First-principles data

At the r²SCAN level, Ba2AuO3 [Immm, no. 71] shows a formation energy of -2.0 eV/atom. Measurements on unstrained GeO2 (P42/mnm) find a volume of 9.22 Å³/atom (diffraction). At the AM05 level, tetragonal GeO2 (under uniaxial strain of +1% in the [001] direction) shows a volume of 9 Å³/atom. At the PBEsol level, LiAgS [Cmme, no. 67] shows a formation energy of -0.7 eV/atom. According to r²SCAN, LaAg3In2 [Cmmm, no. 65] has an electron-phonon coupling constant λ of 0.476 and an electrons' mean free path at 300 K of 7.504 nm. According to r²SCAN, Hf2ZrCuN [P4/mmm, no. 123] has a volume of 17 Å³/atom. According to PET-OMat-S (machine-learned potential), RbTcF6 [Fm-3m, no. 225] (ε_biax = +2% in the (110) plane) has a lowest optical phonon at the zone centre (negative if imaginary) of 28.37 cm⁻¹. According to LMBJ, Mg2ScTaO6 [R3, no. 146] has a calculated smallest direct gap of 5.886 eV. According to PBEsol, Cd3BeS3Te [P3m1, no. 156] has a volume of 24 Å³/atom.